Simulation summary

LDA predicts that tetragonal As₄GeMgSi₂ (No. 82) has a calculated band-gap energy of 0.00 eV.
r²SCAN+rVV10 gives ZnCd2Hg3S3Te3 (Cm) (+1% biaxial strain in the (001) plane) a calculated band-gap energy of 0.00 eV.
WC gives monoclinic Fe₂NiPt (No. 10) (+3% uniaxial strain along [010], other dimensions held) a DOS within ~0.2 eV of E_F of 0.991 states/eV per atom, an electron spin polarization in an energy window around E_F of -64.93 % and a largest on-site spin moment of 2.902 Bohr magnetons.
PBEsol gives cubic BiCaNa₃Se₄ (No. 215) (remark: without LO-TO splitting) a highest-frequency Γ mode without LO–TO splitting of 255 cm^-1.
vdW-DF-C09 gives tetragonal bismuth tantalate (BiTaO₄) (No. 119) (at 5 GPa) a V/N of 15.4 Å3/atom. Experiment gives BiTaO4 (Pnna) at ambient pressure a volume of 13.72 Å³/atom (diffraction).
r²SCAN predicts that cubic NbRuSb (No. 216) (on the lattice of NbCoSb) (remark: without LO-TO splitting) has a highest-frequency Γ mode without LO–TO splitting of 283 cm^-1.
PBE gives tetragonal GeSi₂Sn (No. 115) (+1.2% biaxial strain in the (001) plane) a strain energy E_s of 2.543 meV per atom and a mean biaxial stress (tension positive) of 1.330 GPa.
RPBE predicts that tetragonal CuN₂RbV (No. 115) has a DOS within ~0.2 eV of E_F of 0.336 states/eV per atom, an electron spin polarization in an energy window around E_F of 84.45 % and a largest on-site spin moment of 0.808 Bohr magnetons.